Calculated properties

r2SCAN run on SrSc2S4 in Pnma finished: volume per atom = 22 Å³ per atom [experiment: volume = 21.44 Å³/atom (diffraction)]
HSE06 run on Sr2InOsO6 in P21/c finished: calculated band gap Eg = 2.5 eV
G₀W₀@r2SCAN run on β-MoB2 in R-3m finished: excited-electron lifetime at 2 eV from one-shot GW = 9.8 fs, hot-electron inelastic mean free path at 2 eV calculated with G0W0 = 4.2 nm, hot-electron inelastic mean free path at 5 eV calculated with G0W0 = 1.5 nm, G0W0 quasiparticle lifetime of holes 2 eV below the Fermi level = 12.3 fs, hole IMFP at 2 eV (G0W0) = 4.2 nm
HSE06 run on PbFCl-type barium fluorobromide finished: κph at room temperature along the most thermally conductive direction, from the BTE at the HSE06 level = 1.97 W m-1 K-1
HSE06 run on Cu3AsSe2S2 in Pmn21, temperature: 300 finished: κph at room temperature along the most thermally conductive direction, from the BTE at the HSE06 level = 2.56 W m-1 K-1, directionally averaged lattice thermal conductivity κL of the isotopically pure crystal at room temperature from the HSE06 phonon BTE = 2.32 W m-1 K-1, 4-phonon scattering normalised by total scattering for heat-transporting modes at room temperature (phonon Boltzmann equation, HSE06 hybrid DFT) = 11.9 %, mean free path above which phonons carry half of the heat at room temperature (Boltzmann transport, HSE06) = 87.3 nm, κL along a at room temperature (HSE06, BTE) = 2.35 W m-1 K-1, lattice thermal conductivity along the b axis at room temperature from the Boltzmann transport equation with HSE06 = 2.02 W m-1 K-1
r2SCAN run on In2AlP3 in Imm2 finished: electronic part of the relative permittivity at the r²SCAN level = 8.71
r2SCAN run on La3Rh7Pd2 in R-3m, (0001) surface finished: vacuum work function = 2.5 eV
anisotropic Eliashberg theory in r2SCAN run on Sc3S4 in I4/mmm finished: superconducting transition temperature from anisotropic Eliashberg theory in r2SCAN, including any correction for spin-orbit coupling = 0.0 K